Task: estimate the r²SCAN result for the (100) surface plane of Fe$_3$NiP$_2$ (Pmn2$_1$) (5.3 Å film) (remark: doubtful: it includes the strain energy of another functional's geometry).
Answer: surface formation energy 1.89 J/m^2

Q: What does PBEsol give for the (010) surface of Si2CGe (Cm) (6.8 Å film)?
A: The surface formation energy is 1.19 J/m^2.

Q: What does PBE give for Sc$_2$AlInO$_6$ (Cm)?
A: The electron band mass is 0.57 mₑ.

Task: estimate the PBE result for anatase TiO2 (I41/amd).
Answer: bulk modulus B$_0$ 181 GPa
Experiment gives it a bulk modulus of 179 GPa (anatase, K' refined as 4.5, high-pressure X-ray diffraction).

Q: What does r²SCAN give for the (100) surface plane of In$_4$GaAs$_2$Bi$_3$ (I$\bar{4}$m2) (6.9 Å film)?
A: The surface formation energy is 0.40 J/m^2.

Task: estimate the r²SCAN result for the (100) surface plane of HfZr$_5$N$_6$ (C2/m) (20.7 Å film) (remark: doubtful: the k-mesh, or the interpolation on it, may be too coarse).
Answer: N(E) within ~0.2 eV of E$_F$ 0.334 states/eV per atom

Task: estimate the PBEsol result for the (001) surface plane of SiS$_2$ (silicon disulfide) (Pa$\bar{3}$) (5.7 Å film) (remark: doubtful: the cells may differ in a second way, such as a distortion that only some of them made, so their differences needn't come from the stated change).
Answer: calculated smallest valence-to-conduction band gap at the same k-point 1.033 eV

Q: What does optB88-vdW give for the (100) surface of LaIrGe3 (I4mm) (4.4 Å film)?
A: The calculated energy gap is 0.00 eV.
Experimentally, bulk LaIrGe3 (I4mm) has a band gap of 0 eV (a metal, no gap).